Compound & Space group & System & Method & Volume [Å³/atom] & measured \\
\hline
Nb4Ta2C3 & C2/m & - & DFT (r2SCAN) & 14.0 & - \\
TaWSSe$_{3}$ & P3m1 & - & PBE+D3(BJ) & 19.9 & - \\
Ge$_{5}$Si$_{2}$C & P3m1 & uniaxially strained by +3% along [11$\bar{2}$0] & GFN1-xTB (tight binding) & 21.1 & - \\
Ga2Al2SbPAs2 & Ama2 & - & GFN1-xTB (tight binding) & 23.5 & - \\
ordered InSb$_{0.25}$P$_{0.75}$ & P$\bar{4}$3m & - & DFT (PBEsol) & 27.6 & - \\
ZnTe (zinc telluride) & - & uniaxially strained by -1.5% along [110] & Stillinger-Weber (force field) & 28.2 & unstrained ZnTe (F-43m): volume 28.08 Å³/atom (diffraction) \\
GaAl2PAs2 & Cm & - & PBE+D3 & 22.3 & - \\
rock-salt RbBr & Fm-3m & - & DFT (PBEsol) & 40.1 & volume 40.65 Å³/atom (diffraction) \\